First-principles data

Calculations on tetragonal PbCaHf2O6 in P4/mmm with DFT-PBEsol yield a calculated smallest valence-to-conduction band gap at the same k-point of 3.426 eV.
Calculations on cubic cesium cadmium chloride in Pm-3m with GW (G₀W₀@LDA) yield a calculated smallest valence-to-conduction band gap at the same k-point of 4.111 eV. Experiment gives CsCdCl3 (P63/mmc) an optical gap of 4.75 eV (optical absorption).
Calculations on CuAu-type GaInP2 with PBE0 yield a calculated smallest valence-to-conduction band gap at the same k-point of 2.546 eV. In the lab, Ga0.5In0.5P (alloy, F-43m) shows a band gap of 1.92 eV (298 K, totally disordered alloy, near 1:1 Ga:In).
Calculations on LiZnP in F-43m (+2.25% uniaxial strain along [110], other dimensions held) with GW (G₀W₀@PBE) yield a calculated smallest valence-to-conduction band gap at the same k-point of 2.245 eV.
With DFT-PBE, we obtain for orthorhombic HfZr2TiO8 in C222 (+1.6% uniaxial strain parallel to [001]) a calculated smallest valence-to-conduction band gap at the same k-point of 2.975 eV.
Calculations on cubic Pb2SbPO6 in Fm-3m (lattice fixed to that of Ba2SbPO6) with optB86b-vdW yield a calculated smallest valence-to-conduction band gap at the same k-point of 2.145 eV.
With LDA (VWN), we obtain for GeTi3O8 in Immm a calculated smallest valence-to-conduction band gap at the same k-point of 1.300 eV.
Calculations on α-aluminum hydride (under biaxial strain of -1.6% in the (0001) plane) with DFT-PBE yield a calculated smallest valence-to-conduction band gap at the same k-point of 2.351 eV. Experiment gives unstrained AlH3 (R-3c) an optical gap of 3.72 eV (powder, UV-vis diffuse reflectance absorption edge).
Calculations on a nanosheet of Ge3S4Se2 (lattice fixed to that of Sn3S4Se2) with HSE06@PBE yield a calculated smallest valence-to-conduction band gap at the same k-point of 1.129 eV.
Calculations on 2H-SiC in P63mc (-1.5% uniaxial strain along [11-20]) with GW (G₀W₀@PBE) yield a calculated smallest valence-to-conduction band gap at the same k-point of 5.033 eV. Experiment gives unstrained SiC (cubic, F-43m) a smallest direct gap of 6.0 eV (300 K).
Calculations on rutile-type magnesium fluoride (under biaxial strain of +3% in the (001) plane) with DFT (r2SCAN) yield a calculated smallest valence-to-conduction band gap at the same k-point of 7.575 eV. Measurements on unstrained MgF2 (P42/mnm) find a band gap of 12.4 eV (reflectance).
Calculations on tetragonal HfZr2GeO8 in P-4m2 with DFT-PBE yield a calculated smallest valence-to-conduction band gap at the same k-point of 1.086 eV.